Within DFT (r2SCAN), CsVAs2O7 (space group C2) (+4.5% biaxial strain in the (010) plane) is found to have a unit-cell parameter a of 7.932 Å, a cell length b of 8.302 Å, a unit-cell edge length c of 6.586 Å, a volumetric mass density of 3.413 g cm⁻³, a mean nearest-neighbour distance of 1.854 Å and a shortest V–neighbor distance in the first coordination shell of 2.006 Å. Within DFT (r2SCAN), β′-MoO₃ (space group P2₁/c) (at 3 GPa) is found to have a unit-cell parameter a of 7.275 Å, a cell length b of 7.287 Å, a unit-cell edge length c of 10.24 Å, a volumetric mass density of 4.809 g cm⁻³, a mean nearest-neighbour distance of 1.756 Å and a shortest Mo–neighbor distance in the first coordination shell of 1.736 Å. In experiments on MoO3 (P21/c), a = 7.425 Å (neutron powder diffraction, on the paper's own axes). In experiments on MoO3 (orthorhombic, Pnma) at ambient pressure, the density is 4.69 g/cm³.